- BaNiO2 (Ima2): r2SCAN+U maximum on-site magnetic moment 1.50 μ_B, μ_0M 0.00 T, ferromagnetic stabilization energy relative to the lowest competing magnetic order -87 meV per magnetic atom
- Li2PtGa (F-43m): r²SCAN density 8.51 g cm⁻³, energy above the convex hull of competing phases -54 meV/atom, cohesive energy of the solid 3.61 eV/atom, density of states at the Fermi level 0.33 per eV per atom
- BeAlB (P-3m1): r²SCAN shear modulus G 121 GPa, Young's modulus 282 GPa
- antiperovskite Er3InN: PBE atomic volume 22 A^3/atom [experiment: volume 21.25 Å³/atom (diffraction)]
- ScTaC2 (P63/mmc): r²SCAN C p-projected N(E_F) 0.062 per eV per atom of any kind
- Zr2FeCoSb2 (P-4m2): PBE net magnetization 0.2 μB per atom
- MgCoGe (P4/nmm): r2SCAN+rVV10 centroid of the occupied cobalt d states -1.94 eV
- Li3CoFe5F18 (P321): r2SCAN+U net magnetization 0.7 μB per atom
- K2OsTaO6 (Imma): r2SCAN+rVV10 formation energy -2.2 eV/atom
- Na3LaO3 (Pm-3m): r²SCAN atomic volume 16 A^3/atom
- CaReMnB6 (Imm2), treated as non-magnetic: PBE bulk modulus B_0 226 GPa
- Be2GeO4 (I-42d): r²SCAN density 4.24 g cm⁻³, energy above the convex hull of competing phases 64 meV/atom, cohesive energy of the solid 5.69 eV/atom [experiment: Be2GeO4 (R-3): density 3.868 g/cm³]
- FeCl4 (Cmmm): r2SCAN+rVV10 maximum on-site magnetic moment 3.23 μ_B, μ_0M 0.00 T, ferromagnetic stabilization energy relative to the lowest competing magnetic order -3 meV per magnetic atom
- tungsten hexachloride (Cm): r2SCAN+D4 formation energy -1.0 eV/atom [experiment: WCl6 (R-3): formation enthalpy -598.3 kJ/mol (298 K)]
- Sc(OH)F2 (Pmc21): r²SCAN bulk modulus B_0 80 GPa
- AgCuS (P-1): the learned potential PET-MAD, at its own relaxed structure and not DFT's MLIP-relaxed volume 16.77 A^3/atom, E_f (MLIP) -0.060 eV/atom, energy with respect to competing phases using a machine-learning interatomic potential 123 meV/atom [experiment: AgCuS (Pmc21): volume 17.58 Å³/atom (13 K, diffraction)]